Computed values

PBE+D3 gives BiAsPI (space group P3m1) (under 1 GPa pressure) an atomic volume of 26.9 Å3/atom.
PET-OMat-S (machine-learned potential) predicts that In2AlP2As (space group P3m1) has an atomic volume of 25.4 Å3/atom.
DFT (PBE) predicts that Fe3In2 (space group R-3m) has an atomic volume of 16.2 Å3/atom.
DFT (PBEsol) predicts that Na5AgTe3 (space group P-62m) has an atomic volume of 32.2 Å3/atom.
DFT (r2SCAN) predicts that Ti2NbVN4 (space group C2/m) ((100) biaxial strain, ε = +1.6%) has an atomic volume of 9.8 Å3/atom.
DFT (PBE) predicts that Pb2HfSnO6 (space group Pmm2) ((010) biaxial strain, ε = -2%) has an atomic volume of 14.1 Å3/atom.
DFT (PBEsol) predicts that SnGeSi2O8 (space group Cmm2) ((001) biaxial strain, ε = -1%) has an atomic volume of 9.1 Å3/atom.
DFT (PBE) gives Zr3TaFe2B (space group Fd-3m) an atomic volume of 16.7 Å3/atom.
DFT-LDA predicts that B2NP (space group P-6m2) has an atomic volume of 11.6 Å3/atom.
DFT (PBEsol) predicts that PbNi2O3 (space group Cmmm) (at 4 GPa) (remark: doubtful) has an atomic volume of 12.7 Å3/atom.
CHGNet 0.3.0 (machine-learned potential) gives HfVO4 (space group P4/mmm) (under 9 GPa pressure) an atomic volume of 9.7 Å3/atom.
PET-MAD-S 1.6 (machine-learned potential) gives zirconium oxide (space group Pca21) ((001) biaxial strain, ε = -1%) an atomic volume of 11.2 Å3/atom. When unstrained ZrO2 (Pca21) is measured, the volume is 11.28 Å³/atom (diffraction).
MACE-MPA-0 (machine-learned potential) predicts that CoZnO3 (space group R-3) (+0.5% uniaxial strain along [0001]) has an atomic volume of 9.7 Å3/atom.
DFT (PBEsol) gives Ni4GeSi3 (space group R3) (-1% biaxial strain in the (11-20) plane) an atomic volume of 11.4 Å3/atom.
DFT (PBE) predicts that KMgLaN2 (space group P-4m2) (under 3 GPa pressure) has an atomic volume of 22.6 Å3/atom.
PET-OMat-S (machine-learned potential) gives K2AgSbI6 (space group Fm-3m) an atomic volume of 43.6 Å3/atom.
DFT (r2SCAN) gives ZnI2O6 (space group P21) an atomic volume of 14.7 Å3/atom.
PET-OMAD-S (machine-learned potential) gives fluorite-type scandium(II) hydride (space group Fm-3m) ((001) biaxial strain, ε = +1%) an atomic volume of 8.9 Å3/atom. As measured, unstrained ScH2 (Fm-3m) has a volume of 9.12 Å³/atom (diffraction).
DFT-LDA predicts that PbTiS3 (space group R3m) (+3% [11-20] uniaxial strain) has an atomic volume of 20.6 Å3/atom.
PET-OMat-S (machine-learned potential) gives rock-salt lead(II) telluride (space group Fm-3m) ((111) biaxial strain, ε = +2.4%) an atomic volume of 36.1 Å3/atom. In the lab, unstrained PbTe (Fm-3m) shows a volume of 33.60 Å³/atom (diffraction).
DFT-LDA gives zirconium(IV) selenide (space group P21/c) an atomic volume of 22.4 Å3/atom.
DFT-LDA gives Mo4STe7 (space group Pm) an atomic volume of 23.9 Å3/atom.
DFT (PBEsol) gives Ti5Pt5Ge3Si2 (space group R3m) ((0001) biaxial strain, ε = -1.2%) an atomic volume of 16.8 Å3/atom.
DFT (PBEsol) gives Li2CdZnP2 (space group R3m) an atomic volume of 16.8 Å3/atom.